Computed values

* MgZn2O3 (space group C2/m, monoclinic), neutral point defect V_Zn (site 2 of 2), supercell of 24 atoms: hybrid DFT (HSE06) computed largest energy gap near the Fermi level 3.016 eV, computed HOMO-LUMO energy gap ΔE_HL 0.000 eV, net spin magnetisation per cell 2 μB, largest atomic spin magnetic moment 0.240 μB [experimental value: MgZn2O3 (alloy, P63mc): band gap 3.99 eV (film, optical transmission)]
* GaAlN2 (space group Cm, monoclinic), point defect Ge_Ga (site 1 of 3), substituted fraction x = 1/9: DFT-PBEsol computed largest energy gap near the Fermi level 2.687 eV, computed HOMO-LUMO energy gap ΔE_HL 0.000 eV
* Hf3Zr3N4O6 (space group Cm, monoclinic): HSE03 computed largest energy gap near the Fermi level 3.848 eV, computed HOMO-LUMO energy gap ΔE_HL 3.848 eV
* Ga3Al2P5 (space group Cm, monoclinic), neutral point defect V_Al (site 2 of 2), supercell of 30 atoms: DFT (LDA) computed largest energy gap near the Fermi level 1.210 eV, computed HOMO-LUMO energy gap ΔE_HL 0.000 eV
* SiGe5C6 (space group P31m, trigonal), point defect P_C (site 2 of 3), substituted fraction x = 1/18: AM05 computed largest energy gap near the Fermi level 1.960 eV, computed HOMO-LUMO energy gap ΔE_HL 0.000 eV
* WMoSeTe3 (space group P3m1), P substituting for Te (site 1 of 3), 1 in 12: DFT-PBEsol (remark: doubtful: the moment doesn't fit the electron count, so bands are partly filled on this k-mesh) computed largest energy gap near the Fermi level 0.344 eV, computed HOMO-LUMO energy gap ΔE_HL 0.000 eV
* ZnInAlS4 (space group I-4, tetragonal), point defect Ge_In, substituted fraction x = 1/5: DFT (LDA) computed largest energy gap near the Fermi level 1.490 eV, computed HOMO-LUMO energy gap ΔE_HL 0.000 eV
* Cd2SeTe (space group P3m1, trigonal): hybrid DFT (HSE06) computed largest energy gap near the Fermi level 1.301 eV, computed HOMO-LUMO energy gap ΔE_HL 1.301 eV
* HfSn4S7Se3 (space group P1, triclinic): PBE0@PBE computed largest energy gap near the Fermi level 1.949 eV, computed HOMO-LUMO energy gap ΔE_HL 1.949 eV
* NaLi3H8N4 (space group I-4, tetragonal), neutral point defect V_Li (6-fold site), supercell of 32 atoms: r2SCANh computed largest energy gap near the Fermi level 1.767 eV, computed HOMO-LUMO energy gap ΔE_HL 1.486 eV, net spin magnetisation per cell 1 μB, largest atomic spin magnetic moment 0.366 μB
* zinc-blende aluminum arsenide (space group F-43m, cubic): WC computed largest energy gap near the Fermi level 1.390 eV, computed HOMO-LUMO energy gap ΔE_HL 1.390 eV [experimental value: band gap 2.1 eV (zinc blende, photoresponse of surface barrier contact)]
* ZnScGaO4 (space group R3m, rhombohedral), neutral point defect V_Ga, supercell of 28 atoms: hybrid DFT (HSE06) computed largest energy gap near the Fermi level 3.261 eV, computed HOMO-LUMO energy gap ΔE_HL 0.057 eV, net spin magnetisation per cell 3 μB, largest atomic spin magnetic moment 0.402 μB
* GeSi5C6 (space group P3m1, trigonal): PBEsol0 computed largest energy gap near the Fermi level 3.333 eV, computed HOMO-LUMO energy gap ΔE_HL 3.333 eV
* ScAlN2 (space group Pmn21, orthorhombic): hybrid DFT (HSE06) computed largest energy gap near the Fermi level 3.671 eV, computed HOMO-LUMO energy gap ΔE_HL 3.671 eV
* Mg2PCl (space group P-6m2, hexagonal), point defect O_Cl, substituted fraction x = 1/8: DFT-PBEsol computed largest energy gap near the Fermi level 1.332 eV, computed HOMO-LUMO energy gap ΔE_HL 0.000 eV
* BiSb3Te6 (space group Cm), Sc substituting for Sb (site 2 of 3), 1 in 9: DFT (LDA) computed largest energy gap near the Fermi level 0.392 eV, computed HOMO-LUMO energy gap ΔE_HL 0.392 eV [experimental value: undoped BiSb3Te6 (alloy, R-3m): band gap 0.17 eV (FTIR absorption edge)]
* In2Ga2Se3Te (space group P3m1, trigonal), neutral point defect V_Te, supercell of 32 atoms: PBE+D3(BJ) computed largest energy gap near the Fermi level 0.380 eV, computed HOMO-LUMO energy gap ΔE_HL 0.380 eV
* zinc-blende gallium arsenide (space group F-43m, cubic): hybrid DFT (HSE06) computed largest energy gap near the Fermi level 1.426 eV, computed HOMO-LUMO energy gap ΔE_HL 1.426 eV [experimental value: band gap 1.43 eV (zincblende)]
* Sn3SiO8 (space group Cmmm, orthorhombic): DFT (r2SCAN) computed largest energy gap near the Fermi level 1.761 eV, computed HOMO-LUMO energy gap ΔE_HL 1.761 eV
* Rb4GaVF12 (space group P-3m1, trigonal): HSEsol computed largest energy gap near the Fermi level 2.861 eV, computed HOMO-LUMO energy gap ΔE_HL 2.861 eV
* CrMn2O6, ultrathin sheet: DFT-PBE computed largest energy gap near the Fermi level 0.554 eV, computed HOMO-LUMO energy gap ΔE_HL 0.041 eV
* Mg3ZnO4 (space group Cm, monoclinic), point defect Al_Mg (site 1 of 3), -1.5% equibiaxial strain parallel to (11-20), Al doping level 16.7%: DFT-PBEsol computed largest energy gap near the Fermi level 1.495 eV, computed HOMO-LUMO energy gap ΔE_HL 0.000 eV
* Li2IrReO6 (space group R-3, rhombohedral), point defect Zn_Li, 25% Zn substitution: DFT-PBEsol computed largest energy gap near the Fermi level 0.203 eV, computed HOMO-LUMO energy gap ΔE_HL 0.000 eV
* Ga6P5As (space group Pmm2, orthorhombic), neutral point defect As_P (site 3 of 3), supercell of 24 atoms: HSE06@PBE computed largest energy gap near the Fermi level 2.091 eV, computed HOMO-LUMO energy gap ΔE_HL 2.091 eV